DFT-PBEsol gives tetragonal TiAgCuRu (space group P4mm) (lattice parameters set to TiAgCuAl values) a density of states within about 0.2 eV of the Fermi level of 0.814 states/eV per atom, a mean Fermi velocity of 3.203 10⁵ m/s, a Drude plasma energy (mean over directions) of 4.780 eV, a Drude plasma energy (in the basal plane) of 5.315 eV, a Drude plasma energy (along c) of 3.472 eV and a resistivity times mean free path, ρλ (mean over directions) of 9.292 10⁻¹⁶ Ω m².
DFT-r2SCAN gives AgCuGa (space group P3m1) a density of states within about 0.2 eV of the Fermi level of 0.293 states/eV per atom, a mean Fermi velocity of 10.27 10⁵ m/s, a shear modulus (Hill average) of 25.21 GPa, a Young's modulus (Hill average) of 70.05 GPa, an elastic constant C11 of 140.0 GPa and an elastic constant C12 of 98.67 GPa.
In experiments on unstrained NaCl (Fm-3m), the band gap is 9.1 eV. GW (G₀W₀@PBE) predicts that rock-salt NaCl (space group Fm3̄m) (uniaxial strain ∥ [110]: -0.8%) has a calculated smallest direct gap of 8.061 eV.
Measurements on CoSi2 (Fm-3m) find a volume of 12.87 Å³/atom (diffraction). PET-MAD-S 1.6 (machine-learned potential) gives fluorite-type CoSi2 (space group Fm-3m) a volume of 12.5 Å³ per atom.